formula & space group & case & lab value & theory & remark & result \\
\hline
cubic perovskite lead metastannate & - & - & - & PBE & without LO-TO splitting & highest phonon wavenumber at q = 0 (without LO–TO splitting) 636 cm^-1 \\
Ni1 Pd1 & R$\bar{3}$m, No. 166 & +0.75% biaxial strain in the (0001) plane & - & revTPSS & - & density of electronic states g(E) within roughly 0.2 eV on either side of the Fermi level 1.287 states/eV per atom; average Fermi velocity 3.153 10⁵ m/s; spin polarization near E$_F$ -73.66 %; maximum site-projected spin moment 0.813 Bohr magnetons \\
Co1 Ir1 & R$\bar{3}$m, No. 166 & +3.6% uniaxial strain along [11-20], other dimensions held & - & PET-OMat-S (machine-learned potential) & - & E$_{strain}$ 20.97 meV atom⁻¹; σ (uniaxial, tension positive) 13.83 GPa \\
Al1 Pt2 & I4/mmm, No. 139 & - & - & r²SCAN & - & mean atomic volume 15 Å^3/atom \\
Mg1 O6 Sn5 & P4mm, No. 99 & +1.6% biaxial strain in the (001) plane & - & r²SCAN+D3(BJ) & - & ε$_{zz}$ (z normal to the (001) plane) -1.496 % \\
MoReP2Cl2 & Cm & -4.5% biaxial strain in the (100) plane & - & PBE+D3(BJ) & - & mean atomic volume 16 Å^3/atom \\
half-Heusler TiPtGe & F-43m & +0.8% biaxial strain in the (001) plane & - & PET-MAD-S 1.6+D3(BJ) (machine-learned potential) & - & mean atomic volume 17 Å^3/atom \\
Li1 P1 Se2 & Cm, No. 8 & on the lattice of LiAsSe2 & - & PBE+D3(BJ) & - & calculated electronic band gap 0.3 eV \\
AgInCuSn & Pm & - & - & LDA & doubtful: it includes the strain energy of another functional's geometry & ΔE$_f$ 0.1 eV/atom \\
Fe2 Mn1 Ni3 & P4/mmm, No. 123 & -1% biaxial strain in the (001) plane & - & LDA & - & density of electronic states g(E) within roughly 0.2 eV on either side of the Fermi level 1.066 states/eV per atom; spin polarization near E$_F$ -13.81 %; maximum site-projected spin moment 2.241 Bohr magnetons; average in-plane stress (tensile positive) -3.677 GPa \\
bct elemental silicon & I4/mmm, No. 139 & - & Si (Fd-3m): smallest direct gap 3.48 eV & HSE06 & doubtful: the step to a band edge, which was taken from another method's bands, may not hold here & calculated E$_g$^dir 0.967 eV \\
Heusler MnCo$_2$Si & - & - & volume 11.09 Å³/atom (diffraction) & LDA & - & mean atomic volume 10 Å^3/atom \\
ZrSe2 & - & sheet, -1.2% uniaxial strain along a shortest lattice vector & - & PBEsol & - & conduction band minimum below the vacuum level 5.2 eV \\
Si7 Sn1 & R3, No. 146 & -4.5% biaxial strain in the (11-20) plane, other dimensions held & - & LDA & - & calculated electronic band gap 0.0 eV \\
anatase TiO2 & I41/amd & - & volume 11.36 Å³/atom (diffraction) & PBEsol & - & mean atomic volume 11 Å^3/atom \\
Heusler YbAu$_2$In & - & -1.5% biaxial strain in the (111) plane & - & CHGNet 0.3.0 (machine-learned potential) & - & E$_{strain}$ -4.519 meV atom⁻¹; average in-plane stress (tensile positive) 1.480 GPa \\
Cd1 Pb1 S2 & P3m1, No. 156 & at 2 GPa & - & CHGNet 0.3.0 (machine-learned potential) & - & mean atomic volume 28 Å^3/atom \\
carborundum & P$\bar{6}$m2, No. 187 & - & SiC (R3m): volume 10.35 Å³/atom (diffraction) & non-SCC DFTB (tight binding) & - & mean atomic volume 12 Å^3/atom \\
Ba1 Mo1 S4 & I4$_1$/a, No. 88 & -2% uniaxial strain along [001] & - & r²SCAN & - & mean atomic volume 28 Å^3/atom \\
O6 Sr1 Ti2 Zr1 & P4/mmm, No. 123 & at 4 GPa & - & PBEsol & - & density of electronic states g(E) within roughly 0.2 eV on either side of the Fermi level 0.468 states/eV per atom \\
As3 Ga2 In4 P3 & Cm, No. 8 & +2% uniaxial strain along [001] & - & PET-OMat-S (machine-learned potential) & - & mean atomic volume 26 Å^3/atom \\
C4 Si3 Sn1 & P$\bar{4}$3m, No. 215 & +1% biaxial strain in the (111) plane, other dimensions held & - & PBE0@PBE & - & calculated electronic band gap 3.1 eV \\
Br1 Mg2 P1 & P3m1, No. 156 & - & - & PET-MAD-S 1.6 (machine-learned potential) & - & G$_{VRH}$ 21.84 GPa; E$_{VRH}$ 57.27 GPa; elastic stiffness c11 98.26 GPa; elastic stiffness c12 29.49 GPa; elastic stiffness c13 23.72 GPa; elastic stiffness c33 104.3 GPa \\
Ge1 Pd2 Si1 & Pmn2$_1$, No. 31 & - & - & PBEsol & doubtful & density of electronic states g(E) within roughly 0.2 eV on either side of the Fermi level 0.252 states/eV per atom \\